Computed values

Q: What does DD-r²SCANH give for LaRa2SbO6 in R-3 (ε_[11-20] = +0.75%, uniaxial)?
A: The computed band-gap energy is 6.76 eV.

Task: estimate the DFT (r2SCAN) result for Ge3SiO8 in C2/m.
Answer: Debye temperature from elastic constants 847.5 K

Task: estimate the rVV10 result for Sc2GeSb2Te7 in P-3m1.
Answer: bulk modulus B 33 GPa

Q: What does DFT (r2SCAN) give for HgZn3SeTe3 in Pmm2 (+3.38% shear strain between [100] and [010]) (remark: without LO-TO splitting)?
A: The ω_max(Γ) is 191 cm⁻¹.

Task: estimate the r²SCAN-L result for fluorite-type Al2Au ((001) biaxial strain, ε = +1.2%).
Answer: volume per atom 18.3 Å³ per atom
Experiment gives unstrained Al2Au (Fm-3m) a volume of 18.00 Å³/atom (diffraction).

Task: estimate the DFT (r2SCAN) result for Y3PdIn2Al3 in P-62m.
Answer: phonon resistivity ρ_ph perpendicular to c at T = 300 K 26.79 μΩ·cm, phonon-limited resistivity along the c axis at 300 K 40.78 μΩ·cm, electron-phonon coupling strength λ 0.205 and electronic mean free path at T = 300 K 10.74 nm

Q: What does DFT (r2SCAN) give for SnK2Br4 in C2/m?
A: The lowest zone-center optical phonon frequency (negative if imaginary) is 32.25 cm⁻¹.

Task: estimate the LAK result for GaAl4P2As3 in I-4m2 (+1.5% uniaxial strain along [110], other dimensions held).
Answer: computed band-gap energy 2.13 eV

Task: estimate the r²SCAN+rVV10 result for Pb3STe2 in P-3m1.
Answer: volume per atom 31.3 Å³ per atom

Q: What does DFT (r2SCAN) give for AlSc2N3 in P-3m1 (-1.5% (0001) biaxial strain, out-of-plane dimension fixed)?
A: The mean nearest-neighbour (NN) spacing is 2.142 angstrom, the shortest center-to-vertex distance in the N coordination polyhedron is 2.084 angstrom and the largest N–ligand distance in the first coordination shell is 2.200 angstrom.

Q: What does SCAN+rVV10 give for TaTlBa2O6 in Fm-3m?
A: The volume per atom is 14.8 Å³ per atom.

Task: estimate the hybrid DFT (HSE06) result for Zn4HgTe5 in I-4m2 (shear strain of +2.4% between the [100] and [001] directions) (remark: without LO-TO splitting).
Answer: ω_max(Γ) 195 cm⁻¹